Task: estimate the r2SCAN meta-GGA result for delta-niobium nitride (remark: doubtful: the cell's symmetry or starting geometry may have kept it from a lower structure).
Answer: second-order elastic constant C<sub>44</sub> 85.34 GPa
Experimentally, it has a C44 of 117 GPa (295 K, neutron scattering).

Q: What does PET-MAD-S 1.6 (machine-learned potential) give for Sc<sub>5</sub>Al<sub>3</sub>N<sub>8</sub> in P3m1?
A: The second-order elastic constant C<sub>44</sub> is 76.00 GPa, the Poisson's ratio from the Hill-averaged bulk and shear moduli is 0.344, the speed of sound (longitudinal, polycrystalline) is 8.265 km/s, the polycrystalline transverse sound velocity is 4.034 km/s and the θ<sub>D</sub> from the mean sound velocity is 576.1 K.

Q: What does PET-MAD-S 1.6 (machine-learned potential) give for Hg2SSe in P3m1?
A: The second-order elastic constant C<sub>44</sub> is 11.37 GPa.

Task: estimate the rigid-ion Morse (force field) result for rutile SnO2 in P42/mnm (started as Imma).
Answer: second-order elastic constant C<sub>44</sub> 125.5 GPa and energy difference ΔE vs. the rutile-type polymorph 0.000 meV atom⁻¹
As measured, it has a C44 of 103.1 GPa (single crystal, 300 K).

Q: What does SevenNet-0 (machine-learned potential) give for manganese metasilicate in R-3?
A: The second-order elastic constant C<sub>44</sub> is 42.50 GPa, the Poisson's ratio from the Hill-averaged bulk and shear moduli is 0.332, the speed of sound (longitudinal, polycrystalline) is 7.834 km/s, the polycrystalline transverse sound velocity is 3.933 km/s and the θ<sub>D</sub> from the mean sound velocity is 612.0 K.

Q: What does PET-OMat-S (machine-learned potential) give for WNbC<sub>2</sub> in P4/mmm (on the lattice of TaNbC2)?
A: The second-order elastic constant C<sub>44</sub> is 122.0 GPa, the Poisson's ratio from the Hill-averaged bulk and shear moduli is 0.267, the speed of sound (longitudinal, polycrystalline) is 6.488 km/s, the polycrystalline transverse sound velocity is 3.659 km/s and the θ<sub>D</sub> from the mean sound velocity is 539.6 K.

Task: estimate the PET-OMat-S+D3(BJ) (machine-learned potential) result for AsF5 in I4/m.
Answer: second-order elastic constant C<sub>44</sub> 11.77 GPa and Poisson's ratio from the Hill-averaged bulk and shear moduli 0.222

Task: estimate the PET-OMAD-S (machine-learned potential) result for Ba<sub>2</sub>InVO<sub>6</sub> in P4/mmm.
Answer: second-order elastic constant C<sub>44</sub> 72.70 GPa, Poisson's ratio from the Hill-averaged bulk and shear moduli 0.263, speed of sound (longitudinal, polycrystalline) 6.074 km/s, polycrystalline transverse sound velocity 3.444 km/s and θ<sub>D</sub> from the mean sound velocity 478.8 K

Q: What does MACE-MPA-0 (machine-learned potential) give for TaNiAl<sub>2</sub> in I-4m2?
A: The second-order elastic constant C<sub>44</sub> is 55.74 GPa and the Poisson's ratio from the Hill-averaged bulk and shear moduli is 0.358.

Task: estimate the PET-OMAD-S (machine-learned potential) result for Ag<sub>3</sub>Cl<sub>2</sub>Br in I4/mmm.
Answer: second-order elastic constant C<sub>44</sub> 4.76 GPa, Poisson's ratio from the Hill-averaged bulk and shear moduli 0.425, speed of sound (longitudinal, polycrystalline) 3.240 km/s, polycrystalline transverse sound velocity 1.168 km/s and θ<sub>D</sub> from the mean sound velocity 142.9 K

Task: estimate the SevenNet-0 (machine-learned potential) result for PbFe<sub>2</sub>SnO<sub>6</sub> in P4/mmm.
Answer: second-order elastic constant C<sub>44</sub> 32.08 GPa

Task: estimate the PW91 result for Mo<sub>3</sub>Ni in Pm-3m.
Answer: second-order elastic constant C<sub>44</sub> 133.6 GPa, Poisson's ratio from the Hill-averaged bulk and shear moduli 0.352, speed of sound (longitudinal, polycrystalline) 5.893 km/s, polycrystalline transverse sound velocity 2.815 km/s and θ<sub>D</sub> from the mean sound velocity 386.6 K

Task: estimate the SevenNet-l3i5 (machine-learned potential) result for Sn<sub>3</sub>STe<sub>2</sub> in P-3m1 (on the lattice of Pb3STe2).
Answer: second-order elastic constant C<sub>44</sub> 21.74 GPa, Poisson's ratio from the Hill-averaged bulk and shear moduli 0.265, speed of sound (longitudinal, polycrystalline) 2.984 km/s, polycrystalline transverse sound velocity 1.686 km/s and θ<sub>D</sub> from the mean sound velocity 175.1 K

Q: What does GFN1-xTB (tight binding) give for In2PAs in R3m?
A: The second-order elastic constant C<sub>44</sub> is 16.94 GPa, the Poisson's ratio from the Hill-averaged bulk and shear moduli is 0.353, the calculated Vickers hardness (empirical relation) is 2.950 GPa, the speed of sound (longitudinal, polycrystalline) is 4.105 km/s, the polycrystalline transverse sound velocity is 1.954 km/s and the θ<sub>D</sub> from the mean sound velocity is 217.5 K.

Task: estimate the PET-OMat-S (machine-learned potential) result for RuCo<sub>2</sub>Si<sub>6</sub> in P-3m1.
Answer: second-order elastic constant C<sub>44</sub> 65.97 GPa

Task: estimate the SevenNet-0 (machine-learned potential) result for CaAl<sub>2</sub>ZrO<sub>6</sub> in P4/mmm.
Answer: second-order elastic constant C<sub>44</sub> 110.2 GPa, Poisson's ratio from the Hill-averaged bulk and shear moduli 0.261, speed of sound (longitudinal, polycrystalline) 8.699 km/s, polycrystalline transverse sound velocity 4.944 km/s and θ<sub>D</sub> from the mean sound velocity 758.1 K